Computed values

crystal, symmetry, system, functional, remark, result, measured
half-Heusler yttrium platinum bismuth, -, -, r2SCAN, -, cell volume per atom 25.1 Å³ per atom, -
antifluorite sodium monosulfide(111), -, 3.8 Å thick, HSE03, -, calculated Eg^dir 2.950 eV, -
SiGeO4, I41md, "(110) surface, 8.6 Å film", PBEsol, -, γ_surf 1.13 J/m², -
Ge2AsP, Cm, -, PET-OMAD-S+D3(BJ) (machine-learned potential), without LO-TO splitting, highest Γ-point phonon frequency 343 cm^-1, -
GaAl2Sb3, P3m1, "neutral Al vacancy (site 3 of 4), 36-atom cell, from the pure elements", MACE-MPA-0 (machine-learned potential), -, ΔEf 1.71 eV, -
ordered Sn0.5Si0.5O2(100), No. 31, 5.9 Å thick, HSE06@PBE, -, EA 5.81 eV, -
ordered Cd0.5Zn0.5Te(11-20), No. 160, 6.6 Å thick, MACE-MPA-0 (machine-learned potential), -, γ_surf 0.17 J/m², -
GaAlO3, R32, "neutral Al-on-Ga antisite, 40-atom cell, from the pure elements", PBEsol, -, ΔEf -2.92 eV, -
LiAlS2, P3m1, "Sn substituting for Al, 1 in 9", r2SCAN0, doubtful, calculated widest band gap in the vicinity of the Fermi level 1.700 eV, -
alpha-quartz silicon(IV) oxide(0001), No. 152, 7.3 Å thick, PBE, doubtful: it includes the strain energy of another functional's geometry, γ_surf 2.19 J/m², "SiO2 (quartz, P3121): mean surface energy = 0.78 J/m² (powder)"
Ga2SeS, P-3m1, "sheet, 2 layers", vdW-DF2, -, calculated band-gap energy 1.79 eV, -
In7PAs6, No. 146, "neutral indium-site vacancy (site 1 of 3), 28 atoms/cell", r2SCAN, -, average nearest-neighbor outward relaxation at the defect site -0.249 angstrom; maximum displacement of a host atom from its unrelaxed position 0.292 angstrom, -
ordered Ge1.5Si1.5N4, No. 174, "neutral lithium interstitial, 28-atom host supercell, chemical potentials taken from the elemental phases", PBE, doubtful: it includes the strain energy of another functional's geometry, ΔEf 1.28 eV, -
ordered Zn0.25Cd0.75O, No. 215, "neutral oxygen-site vacancy, 32 atoms/cell", HSE06+D3(BJ)-ATM, -, calculated widest band gap in the vicinity of the Fermi level 1.732 eV; calculated E_LUMO − E_HOMO 1.732 eV, "undoped Zn0.25Cd0.75O (alloy, Fm-3m): optical gap = 2.8 eV"
SnGe2 (tin germanide), No. 156, "(11-20) surface plane, 8.5 Å layer with hydrogen surface passivation", PBEsol, -, E_surf with the bulk solid and H2 molecules as reference states 0.353 J/m², -
ZrVS4, P-6m2, "Cl substituting for S (next to 3 Zr), under +1% of biaxial strain in the (0001) plane, 1 in 16", PBE+D3(BJ), -, unit-cell parameter a 3.390 angstrom; lattice constant c 11.71 angstrom; avg. dopant–NN distance (3 neighbors) 2.637 angstrom; volumetric strain based on volume per atom 0.539 %, -
CoPdNi4Si12 (cobalt palladium nickel silicide), No. 65, -, LAK, doubtful: it includes the strain energy of another functional's geometry, formation energy -0.15 eV per atom, -
PdS2 (palladium disulfide), No. 61, "(010) surface plane, 11.2 Å thick", PBEsol, -, γ_surf 0.68 J/m², -
ordered Pt2Ge0.25Si0.75, No. 12, "neutral germanium-on-platinum antisite (next to 2 Ge, 6 Pt and 2 Si), 24 atoms/cell", r2SCAN+rVV10, -, density of states N(E) averaged over approximately EF ± 0.4 eV 0.342 states/eV per atom, -
SbGaSe2Te, No. 160, -, PET-MAD-S 1.6 (machine-learned potential), doubtful: it includes the strain energy of another functional's geometry, formation energy -0.32 eV per atom, -
In2GaPAs2(010), No. 8, 6.2 Å thick, WC, doubtful: it includes the strain energy of another functional's geometry, γ_surf 0.69 J/m², -
TaNbS2Te2, -, sheet, PBE, doubtful, vacuum work function 5.08 eV, -
ordered Sn0.25Ge0.75, No. 156, -, PBEsol, -, density of states N(E) averaged over approximately EF ± 0.4 eV 0.117 states/eV per atom, -
MgZnCdO3, Cm, -, HSE06, doubtful: it includes the strain energy of another functional's geometry, alloy formation enthalpy from the P3m1 parent compounds MgZn2O3 and MgCd2O3 2.768 meV per atom, -